Calculated properties

LaTaSiO6 [P312] by r2SCAN meta-GGA (remark: without LO-TO splitting) -> highest-frequency Γ mode without LO–TO splitting 792 1/cm
CaNb2O6 [P-3] by HSE06 hybrid DFT (remark: without LO-TO splitting) -> highest-frequency Γ mode without LO–TO splitting 797 1/cm; vs measured: CaNb2O6 (Pbcn): highest zone-centre phonon = 904 cm⁻¹ (powder, FT-Raman at room temperature)
orthorhombic Rb2W4O13 [#57] by r2SCAN meta-GGA (remark: without LO-TO splitting) -> highest-frequency Γ mode without LO–TO splitting 968 1/cm
orthorhombic K2TiO3 [#63] by r2SCAN+rVV10 (remark: without LO-TO splitting) -> highest-frequency Γ mode without LO–TO splitting 822 1/cm
rhombohedral CsPbF3 [#161] by r2SCAN meta-GGA (remark: without LO-TO splitting) -> highest-frequency Γ mode without LO–TO splitting 411 1/cm
LiAsTe2 [Cc] by r2SCAN+rVV10 (remark: without LO-TO splitting) -> highest-frequency Γ mode without LO–TO splitting 231 1/cm
monoclinic NaAgY2S4 [#10] by r2SCAN meta-GGA (remark: without LO-TO splitting) -> highest-frequency Γ mode without LO–TO splitting 287 1/cm
orthorhombic BaY2Se4 [#62] by r2SCAN+rVV10 (remark: without LO-TO splitting) -> highest-frequency Γ mode without LO–TO splitting 230 1/cm
cubic Ba2YPaO6 [#225] by r2SCAN+rVV10 (remark: without LO-TO splitting) -> highest-frequency Γ mode without LO–TO splitting 793 1/cm
tetragonal YBiV2O8 [#82] by r2SCAN meta-GGA (remark: without LO-TO splitting) -> highest-frequency Γ mode without LO–TO splitting 836 1/cm
Na2ThF6 [P321] by r2SCAN meta-GGA (remark: without LO-TO splitting) -> highest-frequency Γ mode without LO–TO splitting 459 1/cm
ferruccite (NaBF4) [#63] by r2SCAN+rVV10 (remark: without LO-TO splitting) -> highest-frequency Γ mode without LO–TO splitting 1109 1/cm
tetragonal RbReO4 [#141] by r2SCAN meta-GGA (remark: without LO-TO splitting) -> highest-frequency Γ mode without LO–TO splitting 1006 1/cm
orthorhombic CuC4N3 [#31] by r2SCAN+D4 (remark: without LO-TO splitting) -> highest-frequency Γ mode without LO–TO splitting 2293 1/cm
quartz-type AlAsO4 by r2SCAN meta-GGA (remark: without LO-TO splitting) -> highest-frequency Γ mode without LO–TO splitting 1027 1/cm
TlAlO2 [I-42d] by r2SCAN meta-GGA (remark: without LO-TO splitting) -> highest-frequency Γ mode without LO–TO splitting 874 1/cm
tetragonal Cs2Mg3W4O16 [#122] by r2SCAN meta-GGA (remark: without LO-TO splitting) -> highest-frequency Γ mode without LO–TO splitting 1002 1/cm
tetragonal CaSnS2 [#141] by r2SCAN+rVV10 (remark: without LO-TO splitting) -> highest-frequency Γ mode without LO–TO splitting 234 1/cm
α-LiAlO2 [R-3m] by r2SCAN meta-GGA (remark: without LO-TO splitting) -> highest-frequency Γ mode without LO–TO splitting 733 1/cm
NaSnP [R3m] by r2SCAN meta-GGA (remark: without LO-TO splitting) -> highest-frequency Γ mode without LO–TO splitting 315 1/cm
hexagonal LiSrPO4 [P63] by r2SCAN+rVV10 (remark: without LO-TO splitting) -> highest-frequency Γ mode without LO–TO splitting 1130 1/cm
hexagonal Ra2CaCl6 [#189] by r2SCAN+rVV10 (remark: without LO-TO splitting) -> highest-frequency Γ mode without LO–TO splitting 236 1/cm
tetragonal YNbO4 [#141] by r2SCAN meta-GGA (remark: without LO-TO splitting) -> highest-frequency Γ mode without LO–TO splitting 907 1/cm; vs measured: YNbO4 (M fergusonite (monoclinic), C2/c): highest zone-centre phonon = 832 cm⁻¹ (Raman-active modes only, Raman spectroscopy)
orthorhombic Li2MgCl4 [#33] by r2SCAN meta-GGA (remark: without LO-TO splitting) -> highest-frequency Γ mode without LO–TO splitting 416 1/cm